Calculated properties

Task: estimate the r2SCAN result for the Mn2SnF6 (11-20) surface (space group No. 162) (slab thickness = 5.5 Å).
Answer: ionization potential 5.57 eV

Task: estimate the AM05 result for a neutral La interstitial in La2Ni4P3 (space group I-4m2) (36-atom cell, from the pure elements) (remark: doubtful: it includes the strain energy of another functional's geometry).
Answer: formation energy 1.21 eV

Measurements on undoped RuAl2 (Fddd) find a band gap of 0.3 eV (polycrystal, 95% dense, Arrhenius fit of resistivity above 500 K).
Task: estimate the evGW0@r²SCAN result for Tl substituting for Al in RuAl2 (space group Fddd) (3.12% Tl) (remark: doubtful).
Answer: calculated widest gap near the Fermi level 1.032 eV and calculated gap between filled and empty levels 1.032 eV

Task: estimate the r2SCAN result for a neutral magnesium vacancy (Vac_Mg) in Mg2VO3 (space group No. 71) (48-atom supercell) (remark: doubtful: the moment doesn't fit the electron count, so bands are partly filled on this k-mesh).
Answer: net spin moment of the cell 0.533 μB and largest spin moment on one atom 2.280 μB

Task: estimate the optB88-vdW result for a neutral nickel antisite on the palladium site (Ni_Pd) in HfPdNiAl (space group No. 187) (32-atom supercell).
Answer: density of states within about 0.4 eV of the Fermi level 0.571 states/eV per atom

Measurements on HfB2 (P6/mmm) find a formation enthalpy of -80 kcal/mol (298 K).
Task: estimate the r2SCAN result for hexagonal hafnium diboride.
Answer: formation energy -1.07 eV per atom

Task: estimate the r2SCAN result for Ta5Nb7 (space group No. 65).
Answer: density of states within about 0.4 eV of the Fermi level 1.336 states/eV per atom

Task: estimate the r2SCAN result for Ta4Ir5Zn (space group No. 123).
Answer: density of states within about 0.4 eV of the Fermi level 0.682 states/eV per atom

Q: What does N12 give for a neutral vanadium vacancy (Vac_V) (14-fold site) in V5B2P (space group No. 140) (32-atom supercell)?
A: The density of states within about 0.4 eV of the Fermi level is 0.561 states/eV per atom.

Task: estimate the HSE06 result for a neutral tin antisite on the platinum site (Sn_Pt) in Hf6PtSn (space group No. 200) (32-atom supercell).
Answer: density of states within about 0.4 eV of the Fermi level 0.597 states/eV per atom

Q: What does r2SCAN give for the YHf4Ru5 (110) surface (space group No. 123) (slab thickness = 9.1 Å)?
A: The mean distance to the nearest neighbour is 2.708 Å, the distance between the film's outermost nuclei is 7.556 Å and the shortest distance between two atoms is 2.634 Å.

Q: What does r²SCAN+SOC give for a neutral phosphorus vacancy (V_P) in HfRh6SiP3 (space group No. 174) (33-atom supercell)?
A: The density of states within about 0.4 eV of the Fermi level is 0.473 states/eV per atom.

Q: What does PET-OMat-S (machine-learned potential) give for a copper-for-iridium substitution (Cu_Ir) (site 1 of 2) in TaIr (space group No. 51) (1 of 12 replaced)?
A: The substitution energy is 1.44 eV.

Task: estimate the HSE06 result for a neutral magnesium vacancy (V_Mg) in MgLaRh4 (space group No. 216) (24-atom host supercell, chemical potentials taken from the elemental phases) (remark: doubtful: it includes the strain energy of another functional's geometry).
Answer: formation energy 1.59 eV

Task: estimate the PET-OMat-S (machine-learned potential) result for the Nb2WRuO8 (010) surface (space group No. 65) (slab thickness = 6.9 Å).
Answer: surface energy 0.81 J/m²

Task: estimate the r2SCAN result for ThPbI5Br (space group No. 9).
Answer: mean electronic relative permittivity 4.768 and long-wavelength refractive index (mean over directions) 2.184